ordered In0.75Ga0.25P in Cm, (010) facet, t_film = 8.2 Å | r2SCAN+rVV10 | computed band gap 1.60 eV [measured: In0.75Ga0.25P (P63mc): band gap 1.6 eV (nanostructure, 10 K, photoluminescence assigned to band-to-band emission)]
NaCuAs in P63/mmc, (11-20) surface, 8.1 Å film | GGA-PBE | computed band gap 0.00 eV
beta-zirconium monosilicide, (010) facet, t_film = 19.9 Å | GGA-PBEsol | computed band gap 0.00 eV [measured: bulk ZrSi (phase not stated): band gap 0 eV (metallic, no gap)]
AlSc2N3 in C2/m | GGA-PBEsol | computed band gap 0.35 eV